Calculated properties

Calculations on tetragonal CsNaSe [P4/nmm, tetragonal] with r2SCAN+rVV10 yield a V/N of 33 Å³/atom. Experiment gives it a volume of 33.56 Å³/atom (diffraction).
With r2SCAN+DMFT at 600 K with a fixed double counting, we obtain for tetragonal Fe₃Ni₄Al [I4/mmm, tetragonal] a minimum of the magnetic-ion character at the VBM and at the CBM (DMFT, 0 if gapless or if the gap is set by a wide band) of 0.00 %.
With HSE06, we obtain for orthorhombic Gd₃RuO₇ [Cmcm, orthorhombic] a calculated electronic band gap of 2.3 eV.
With HSE06, we obtain for cubic Cs₃Bi [Fm3̄m, cubic] a calculated minimum direct band gap of 1.19 eV and a calculated energy gap including spin-orbit interaction of 0.38 eV. Measurements on it find a band gap of 0.55 eV (β).
Calculations on rhombohedral La₄Pd₃Sn₄ [R3, rhombohedral] with PBEsol+DMFT at 600 K with a fixed double counting, paramagnetic yield a paramagnetic DMFT band gap of 0.0 eV, a correlation-induced mass enhancement calculated with DMFT of 1.01, a DMFT Sommerfeld coefficient per mole of formula units of 21.2 mJ/(mol K²), a maximum instantaneous local moment along a single axis (DMFT) of 0.72 μB and a max. long-lived local moment mz (DMFT, PM phase) of 0.00 μB.
With HSE06, we obtain for monoclinic Cs₂In₂As₂O [C2/m, monoclinic] a calculated minimum direct band gap of 1.76 eV.
Calculations on tetragonal RhAg₈ [I4/mmm, tetragonal] with r2SCAN yield a formation energy from the elements of 0.1 eV/atom.
Calculations on orthorhombic ZrTiCo [Imma, orthorhombic] with r2SCAN (remark: the magnetic order is undecided) yield a largest local moment of 0.45 μB, a saturation magnetisation μ_0M_s of 0.00 T, a magnitude of the spin polarisation P at the Fermi energy of 0.00 % and an energy of the lowest non-ferromagnetic order relative to the ferromagnetic state of -1 meV per magnetic atom.
With r2SCAN, we obtain for tetragonal Ra₄Ta₄O₁₁ [P4/mmm, tetragonal] a ρ of 10.57 g/cm^3, an E_compound − E_competing phases of 159 meV per atom, a cohesive energy per atom of 6.47 eV/atom and an electronic DOS g(EF) of 0.21 per eV per atom.
Calculations on alpha-GeTe [R3m, rhombohedral] with r2SCAN yield a V/N of 28 Å³/atom. Experimentally, GeTe (Fm-3m) has a volume of 26.81 Å³/atom (diffraction).
Calculations on tetragonal Pt₂Si(213) surface [I4/mmm, tetragonal] with r2SCAN yield a work function φ of 5.2 eV. Experiment gives Pt2Si (I4/mmm) a work function of 5.6 eV (approximate mid-value of reported values).
Calculations on triclinic RuSi₄P₄ [P1, triclinic] with r2SCAN+rVV10 yield a ρ of 3.72 g/cm^3, an E_compound − E_competing phases of -85 meV per atom and a cohesive energy per atom of 4.88 eV/atom.